DFT results

DFT (PBE) gives tetragonal gallium phosphate (GaPO₄) (space group I4̄, No. 82) a G_Hill of 19.85 GPa, an E_VRH of 47.63 GPa, an elastic stiffness coefficient c11 of 58.70 GPa, an elastic stiffness coefficient c12 of -7.74 GPa and an elastic stiffness coefficient c13 of 22.59 GPa.
PET-MAD-S 1.6 (machine-learned potential) predicts that In2GaSe3 (space group Immm) has a G_Hill of 22.72 GPa, an E_VRH of 58.39 GPa, a ν_VRH of 0.285, a longitudinal acoustic velocity (polycrystalline average) of 3.488 km/s, a S-wave velocity of the polycrystalline material of 1.912 km/s and a Debye temperature from elastic constants of 220.4 K.
SevenNet-0 (machine-learned potential) gives Fe2NF2Cl (space group Pmmm) (remark: not the ground state) a G_Hill of 31.99 GPa, an E_VRH of 82.94 GPa, a ν_VRH of 0.296, a longitudinal acoustic velocity (polycrystalline average) of 5.205 km/s, a S-wave velocity of the polycrystalline material of 2.801 km/s and a Debye temperature from elastic constants of 390.9 K.
PET-MAD-S 1.6 (machine-learned potential) gives SiGe7 (space group P3m1) a G_Hill of 39.56 GPa, an E_VRH of 98.64 GPa, an elastic stiffness coefficient c11 of 122.0 GPa, an elastic stiffness coefficient c12 of 41.98 GPa, an elastic stiffness coefficient c13 of 29.56 GPa and an elastic stiffness coefficient c33 of 138.3 GPa.
MACE-MPA-0 (machine-learned potential) gives monoclinic WMo₇Ir₅Pt₃ (space group Pm, No. 6) a G_Hill of 161.0 GPa, an E_VRH of 414.0 GPa, a ν_VRH of 0.286, a longitudinal acoustic velocity (polycrystalline average) of 5.688 km/s, a S-wave velocity of the polycrystalline material of 3.114 km/s and a Debye temperature from elastic constants of 419.0 K.
DFT (PBEsol) gives cubic cesium lead iodide (CsPbI₃) (space group Pm3̄m, No. 221) (cell parameters taken from CsPbBr₃) a G_Hill of 12.28 GPa, an E_VRH of 33.37 GPa, an elastic stiffness coefficient c11 of 95.95 GPa, an elastic stiffness coefficient c12 of 11.27 GPa and an elastic stiffness coefficient c44 of 3.49 GPa.
PET-MAD-S 1.6 (machine-learned potential) predicts that orthorhombic Be₂Zn₃SeTe₄ (space group Imm2, No. 44) has a G_Hill of 31.41 GPa and an E_VRH of 78.61 GPa.
PET-MAD-S 1.6 (machine-learned potential) gives CsSnClI2 (space group Pmmm) a G_Hill of 7.58 GPa, an E_VRH of 19.92 GPa, a ν_VRH of 0.313, a longitudinal acoustic velocity (polycrystalline average) of 2.561 km/s, a S-wave velocity of the polycrystalline material of 1.336 km/s and a Debye temperature from elastic constants of 127.8 K.
DFT (PBEsol) predicts that cubic lead titanate (PbTiO₃) (space group Pm3̄m, No. 221) (cell parameters taken from BaTiO₃) has a G_Hill of 85.21 GPa, an E_VRH of 215.6 GPa, an elastic stiffness coefficient c11 of 252.1 GPa, an elastic stiffness coefficient c12 of 103.3 GPa and an elastic stiffness coefficient c44 of 93.29 GPa. Experiment gives unstrained PbTiO3 (P4mm) a Young's modulus of 81 GPa (298 K). Experiment gives unstrained PbTiO3 (cubic paraelectric, Pm-3m) a C11 of 234 GPa (783 K) and a C44 of 62 GPa (783 K).
DFT (LDA) predicts that Li2SeO3 (space group Cc) has a G_Hill of 29.43 GPa, an E_VRH of 75.85 GPa, a ν_VRH of 0.289, a longitudinal acoustic velocity (polycrystalline average) of 5.235 km/s and a S-wave velocity of the polycrystalline material of 2.853 km/s.
PET-OMat-S+D3(BJ) (machine-learned potential) gives monoclinic ScSb₃SeTe₅ (space group Pm, No. 6) a G_Hill of 18.63 GPa, an E_VRH of 47.28 GPa and a ν_VRH of 0.269.
PET-OMat-S (machine-learned potential) predicts that monoclinic TiPt₂PdSi₄ (space group Pm, No. 6) has a G_Hill of 49.59 GPa, an E_VRH of 133.7 GPa, a ν_VRH of 0.348, a longitudinal acoustic velocity (polycrystalline average) of 4.899 km/s, a S-wave velocity of the polycrystalline material of 2.364 km/s and a Debye temperature from elastic constants of 318.2 K.
DFT (LDA) gives indium arsenide (InAs) a G_Hill of 28.11 GPa, an E_VRH of 72.85 GPa and a ΔE relative to the WZ phase of -9.20 meV atom⁻¹. Measurements on InAs (F-43m) find a shear modulus of 29.5 GPa (isotropic average of measured elastic constants) and a Young's modulus of 74 GPa.
PET-MAD-S 1.6+D3(BJ) (machine-learned potential) predicts that rhombohedral Ga₄Al₃As₇ (space group R3m, No. 160) (R3m ordering, 14% unlike pairs) has a G_Hill of 40.54 GPa and an E_VRH of 101.5 GPa.
PET-MAD-S 1.6 (machine-learned potential) gives TaTiW2 (space group Pmmm) a G_Hill of 56.83 GPa, an E_VRH of 154.7 GPa, a ν_VRH of 0.361, a longitudinal acoustic velocity (polycrystalline average) of 4.172 km/s, a S-wave velocity of the polycrystalline material of 1.944 km/s and a Debye temperature from elastic constants of 256.2 K.
PET-OMat-S (machine-learned potential) gives rhombohedral PbCdSTe (space group R3m, No. 160) a G_Hill of 15.22 GPa, an E_VRH of 41.24 GPa, an elastic stiffness coefficient c11 of 72.90 GPa, an elastic stiffness coefficient c12 of 39.82 GPa, an elastic stiffness coefficient c13 of 35.57 GPa and an elastic stiffness coefficient c33 of 60.02 GPa.
MACE-MPA-0 (machine-learned potential) gives monoclinic Hf₃Si₃N₈ (space group C2, No. 5) a G_Hill of 55.85 GPa, an E_VRH of 150.7 GPa, a ν_VRH of 0.349, a longitudinal acoustic velocity (polycrystalline average) of 5.729 km/s, a S-wave velocity of the polycrystalline material of 2.756 km/s and a Debye temperature from elastic constants of 405.1 K.
RPBE gives tetragonal InAu₂N (space group P4/mmm, No. 123) (remark: doubtful) a G_Hill of 8.24 GPa, an E_VRH of 23.36 GPa, an elastic stiffness coefficient c11 of 114.0 GPa, an elastic stiffness coefficient c12 of 60.75 GPa, an elastic stiffness coefficient c13 of 29.55 GPa and an elastic stiffness coefficient c33 of 40.10 GPa.
PET-OMat-S (machine-learned potential) predicts that cubic potassium aluminate has a G_Hill of 38.01 GPa, an E_VRH of 100.2 GPa, an elastic stiffness coefficient c11 of 111.7 GPa, an elastic stiffness coefficient c12 of 82.29 GPa, an elastic stiffness coefficient c44 of 70.32 GPa and a ν_VRH of 0.319.
DFT (r2SCAN) gives NaCl-type barium sulfide a G_Hill of 26.33 GPa, an E_VRH of 65.94 GPa, an elastic stiffness coefficient c11 of 99.53 GPa, an elastic stiffness coefficient c12 of 16.74 GPa and an elastic stiffness coefficient c44 of 19.29 GPa.
MACE-MPA-0+D3(BJ) (machine-learned potential) gives MgSn5O6 (space group Cm) a G_Hill of 16.24 GPa, an E_VRH of 43.85 GPa, a ν_VRH of 0.350, a longitudinal acoustic velocity (polycrystalline average) of 3.572 km/s, a S-wave velocity of the polycrystalline material of 1.716 km/s and a Debye temperature from elastic constants of 219.5 K.
DFT (LDA) gives FeAs2 (space group Pnnm) a G_Hill of 128.3 GPa, an E_VRH of 307.0 GPa, a ν_VRH of 0.197, a longitudinal acoustic velocity (polycrystalline average) of 6.564 km/s and a S-wave velocity of the polycrystalline material of 4.035 km/s.
PET-OMat-S (machine-learned potential) gives hexagonal Mn₃Pd (space group P6̄m2, No. 187) a G_Hill of 82.04 GPa, an E_VRH of 128.0 GPa, an elastic stiffness coefficient c11 of 135.9 GPa, an elastic stiffness coefficient c12 of -48.49 GPa, an elastic stiffness coefficient c13 of -22.00 GPa and an elastic stiffness coefficient c33 of 192.2 GPa.
MACE-MPA-0 (machine-learned potential) gives hexagonal Mn₃Cu₃SbP₂ (space group P6̄, No. 174) (remark: not the ground state) a G_Hill of 27.35 GPa, an E_VRH of 72.46 GPa, an elastic stiffness coefficient c11 of 112.9 GPa, an elastic stiffness coefficient c12 of 62.92 GPa, an elastic stiffness coefficient c13 of 40.23 GPa and an elastic stiffness coefficient c33 of 109.7 GPa.
PET-OMat-S (machine-learned potential) gives tetragonal CoPd₂Fe (space group P4/mmm, No. 123) a G_Hill of 77.50 GPa, an E_VRH of 198.9 GPa, an elastic stiffness coefficient c11 of 212.4 GPa, an elastic stiffness coefficient c12 of 131.1 GPa, an elastic stiffness coefficient c13 of 117.2 GPa and an elastic stiffness coefficient c33 of 220.1 GPa.
PET-OMat-S (machine-learned potential) gives orthorhombic TiZr₂MoB₈ (space group Pmmm, No. 47) a G_Hill of 210.3 GPa, an E_VRH of 492.3 GPa, a ν_VRH of 0.171, a longitudinal acoustic velocity (polycrystalline average) of 9.356 km/s, a S-wave velocity of the polycrystalline material of 5.896 km/s and a Debye temperature from elastic constants of 914.1 K.
DFT (PBE) gives trigonal Si₆GeSn₅ (space group P3m1, No. 156) (remark: doubtful) a G_Hill of 31.80 GPa, an E_VRH of 80.53 GPa, an elastic stiffness coefficient c11 of 99.89 GPa, an elastic stiffness coefficient c12 of 48.23 GPa, an elastic stiffness coefficient c13 of 21.74 GPa and an elastic stiffness coefficient c33 of 133.3 GPa.
PET-OMat-S (machine-learned potential) predicts that tetragonal Ag₄AuNiSn₂ (space group P4̄m2, No. 115) has a G_Hill of 13.56 GPa, an E_VRH of 38.58 GPa, an elastic stiffness coefficient c11 of 89.83 GPa, an elastic stiffness coefficient c12 of 76.03 GPa, an elastic stiffness coefficient c13 of 79.78 GPa and an elastic stiffness coefficient c33 of 96.67 GPa.
MACE-MPA-0+D3(BJ) (machine-learned potential) gives monoclinic TaNb₂P₃ (space group Cm, No. 8) a G_Hill of 130.5 GPa, an E_VRH of 336.0 GPa, a ν_VRH of 0.287, a longitudinal acoustic velocity (polycrystalline average) of 7.194 km/s, a S-wave velocity of the polycrystalline material of 3.930 km/s and a Debye temperature from elastic constants of 528.4 K.
MACE-MPA-0 (machine-learned potential) gives PbGe2Si3N8 (space group Pm) a G_Hill of 54.42 GPa and an E_VRH of 143.4 GPa.
EAM (force field) gives TiMoAl6 (space group C2/m) (remark: doubtful: it relaxed to a cell whose proportions differ from the given one's by over 8%) a G_Hill of 20.79 GPa, an E_VRH of 54.92 GPa, a ν_VRH of 0.321, a longitudinal acoustic velocity (polycrystalline average) of 4.592 km/s, a S-wave velocity of the polycrystalline material of 2.360 km/s and a Debye temperature from elastic constants of 306.1 K.
PET-OMAD-S (machine-learned potential) gives cubic niobium carbide a G_Hill of 133.2 GPa, an E_VRH of 342.2 GPa, an elastic stiffness coefficient c11 of 535.1 GPa, an elastic stiffness coefficient c12 of 129.6 GPa, an elastic stiffness coefficient c44 of 99.93 GPa and a ν_VRH of 0.284. When NbC (Fm-3m) is measured, the shear modulus is 198 GPa (room-temperature experiment of Brown et al. 1966), the Young's modulus is 455 GPa (nanoindentation), the C11 is 620 GPa (rock salt, single crystal), the C12 is 200 GPa (rock salt, single crystal), the C44 is 150 GPa (rock salt, single crystal) and the Poisson's ratio is 0.22 (298 K).